First-principles data

Within GAM, AgIn$_3$Sb$_2$Te$_2$ (No. 115) (under biaxial strain of +2% in the (001) plane) (remark: without LO-TO splitting) is found to have a top optical phonon of 156 cm⁻¹.

Within PBEsol, Na$_2$CsNbO$_4$ (No. 121) (keeping the Na$_2$TlNbO$_4$ lattice) is found to have a static permittivity of 6.5.

In6PAs5 (P3m1) was studied in HSE03, where its calculated band gap equals 0.40 eV.

H$_2$As$_2$ZrO$_6$ (No. 164) was studied in OFR2 (remark: doubtful: it includes the strain energy of another functional's geometry), where its energy of formation equals -1.51 eV per atom.

BaSrCa2Sb2O (I4mm) (-1.2% biaxial strain in the (001) plane) was studied in PBEsol, where its lowest optical phonon at the zone centre (negative if imaginary) equals 64.01 cm⁻¹.

BaPtCd$_3$ (No. 107) was studied in BLYP, where its bulk modulus equals 51 GPa.

Ba4AsBiO (I4mm) was studied in HSE06, where its highest zone-centre vibration of the computed cell equals 272.3 cm⁻¹.

Within BEEF-vdW, Ta6C5 (C2/m) (-1% biaxial strain in the (001) plane) is found to have a volume of 11.9 Å³ per atom.

ZrRhPt (P63/mmc) (on the lattice of TiRhPt) was studied in vdW-DF-cx, where its density of states within about 0.2 eV of the Fermi level equals 0.529 states/eV per atom.

CuInSnTe$_3$Se (No. 1) was studied in r2SCAN (remark: without LO-TO splitting), where its top optical phonon equals 203 cm⁻¹.

AgZn$_2$AlSe$_2$S$_2$ (No. 42) was studied in r2SCAN, where its calculated band gap equals 1.98 eV.

Within vdW-DF-cx, BaCa$_2$Al (No. 123) is found to have a volume of 36.2 Å³ per atom.

TiTa2Sb (P42/mmc) was studied in HSE06, where its calculated band gap equals 0.00 eV.

Within r2SCAN, MgSc$_2$O$_4$ (No. 160) (keeping the MgGa$_2$O$_4$ lattice) is found to have a mean distance to the nearest neighbour of 1.933 Å and a mean distance from the Sc site to its first shell of neighbours of 2.006 Å.

ordered Cd$_{0.2}$Hg$_{0.4}$Zn$_{0.4}$Se (No. 160) (biaxially strained by +3.6% in the (0001) plane, cell otherwise fixed) was studied in PBEsol, where its calculated band gap equals 0.00 eV.

Within r2SCAN, KLi$_2$VO$_4$ (No. 121) is found to have an energy of formation of -2.45 eV per atom.

Within HSE06, SrMgAl (P4/nmm) is found to have a density of states within about 0.2 eV of the Fermi level of 0.627 states/eV per atom, a shear modulus (Hill average) of 14.69 GPa, a Young's modulus (Hill average) of 38.25 GPa, an elastic constant C11 of 53.57 GPa, an elastic constant C12 of 17.60 GPa and an elastic constant C13 of 28.99 GPa.

Within r2SCAN, Ni$_2$CuIn (No. 123) (keeping the Pd$_2$CuIn lattice) is found to have a resistivity times mean free path, ρλ (mean over directions) of 17.97 10⁻¹⁶ Ω m², a resistivity times mean free path, ρλ (in the basal plane) of 23.63 10⁻¹⁶ Ω m² and a resistivity times mean free path, ρλ (along c) of 12.15 10⁻¹⁶ Ω m².

Al$_4$N$_2$PAs (No. 8) was studied in LDA (remark: doubtful: it includes the strain energy of another functional's geometry), where its energy of formation equals -0.82 eV per atom.

Measurements on unstrained W0.5Mo0.5S2 (alloy, P63/mmc) find a band gap of 1.4 eV (photoluminescence at ambient conditions). Within revPBE0, ordered W$_{0.5}$Mo$_{0.5}$S$_2$ (No. 187) (ε_[11-20] = -2%, uniaxial) is found to have a calculated band gap of 2.14 eV.

Ca3STe2 (I4/mmm) was studied in PBEsol, where its bulk modulus equals 44 GPa.

Within PBEsol, In$_3$B$_2$As$_5$ (No. 160) is found to have an energy of formation of 0.21 eV per atom.

LiRhTe$_2$ (No. 164) was studied in r²SCAN+rVV10 (remark: doubtful: it includes the strain energy of another functional's geometry), where its energy of formation equals -0.70 eV per atom.

Within r2SCAN, Cu$_2$GaBTe$_4$ (No. 82) (ε_[100] = -1%, uniaxial) (remark: doubtful) is found to have a static permittivity of 12.6.

Within BEEF-vdW, Y$_2$Zn$_6$Sn (No. 164) is found to have a density of states within about 0.2 eV of the Fermi level of 0.632 states/eV per atom.

ZnSiN2 (I-42d) (+2% biaxial strain in the (110) plane) was studied in PET-MAD-S 1.6 (machine-learned potential), where its volume equals 10.5 Å³ per atom.

PbSiGe$_2$ (No. 12) (ε_[010] = +2%, uniaxial) was studied in optPBE-vdW, where its density of states within about 0.2 eV of the Fermi level equals 0.074 states/eV per atom.

MgZr$_4$Ag (No. 123) was studied in r²SCAN+SOC, where its volume equals 22.3 Å³ per atom.

Within PET-OMat-S (machine-learned potential), ordered Ga$_{0.5}$Al$_{0.5}$As$_{0.5}$Sb$_{0.5}$ (No. 156) is found to have an energy of formation of -0.26 eV per atom.

Within LDA, Mg$_2$PtZn (No. 194) is found to have a calculated band gap of 0.00 eV.

Within HSE06, ordered Ge$_{0.5}$Si$_{0.5}$O$_2$ (No. 65) is found to have a calculated band gap of 5.32 eV.

YRhH$_6$ (No. 166) was studied in SevenNet-0 (machine-learned potential), where its elastic constant C44 equals 13.32 GPa, its Poisson's ratio (Hill average) equals 0.382, its longitudinal speed of sound in a polycrystal equals 4.575 km/s, its transverse speed of sound in a polycrystal equals 2.000 km/s and its elastic Debye temperature equals 325.1 K.